Computed values

| formula | symmetry | system | functional | result | lab value |
|---|---|---|---|---|---|
| Li2CuN | P3m1, No. 156 | - | PET-MAD-S 1.6 (machine-learned potential) | elastic constant C44 26.06 GPa | - |
| ZrNb2CN2 | P-3m1 | - | MACE-MPA-0 (machine-learned potential) | elastic constant C44 146.6 GPa; VRH Poisson's ratio 0.319; longitudinal wave velocity of the polycrystalline aggregate 7.417 km/s; polycrystalline transverse sound velocity 3.826 km/s; Debye characteristic temperature from elastic data 563.6 K | - |
| Au3PS3 | R3c, No. 161 | - | PET-OMat-S (machine-learned potential) | elastic constant C44 12.09 GPa; VRH Poisson's ratio 0.386; longitudinal wave velocity of the polycrystalline aggregate 2.314 km/s; polycrystalline transverse sound velocity 0.996 km/s; Debye characteristic temperature from elastic data 119.0 K | - |
| CsCl-type YZn | - | - | PBEsol | elastic constant C44 47.29 GPa; direction-averaged ω_p 4.154 eV; orientationally averaged ρλ figure of merit 10.04 10⁻¹⁶ Ω m²; VRH Poisson's ratio 0.277; longitudinal wave velocity of the polycrystalline aggregate 4.402 km/s; polycrystalline transverse sound velocity 2.444 km/s | C44 = 47.3 GPa (single crystal, single-crystal measurement) |
| Cd5S4Se | I4/mmm, No. 139 | - | PET-OMat-S (machine-learned potential) | elastic constant C44 31.72 GPa; VRH Poisson's ratio 0.293; longitudinal wave velocity of the polycrystalline aggregate 4.345 km/s; polycrystalline transverse sound velocity 2.350 km/s; Debye characteristic temperature from elastic data 281.0 K | - |
| Ga4TeSe2S | P3m1 | P3m1 order with 12% unlike pairs | MACE-MPA-0+D3(BJ) (machine-learned potential) | elastic constant C44 11.30 GPa; max. Γ phonon freq. (computed cell) 297.5 cm⁻¹; energy per atom referenced to the P3m1-ordered phase with 25% unlike pairs 0.777 meV per atom | - |
| titanium | Fm-3m, No. 225 | - | AM05 | elastic constant C44 63.22 GPa; direction-averaged ω_p 5.998 eV; orientationally averaged ρλ figure of merit 5.303 10⁻¹⁶ Ω m²; VRH Poisson's ratio 0.368; longitudinal wave velocity of the polycrystalline aggregate 5.878 km/s; polycrystalline transverse sound velocity 2.688 km/s | Ti (P63/mmc): plasma energy = 2.52 eV (Drude fit by eye to infrared optical constants), longitudinal speed of sound = 6.263 km/s, transverse speed of sound = 3.182 km/s (293 K); Ti (phase not stated): Poisson's ratio = 0.306 (120 K) |
| GeSi11 | R3, No. 146 | - | PET-OMat-S (machine-learned potential) | elastic constant C44 52.66 GPa | - |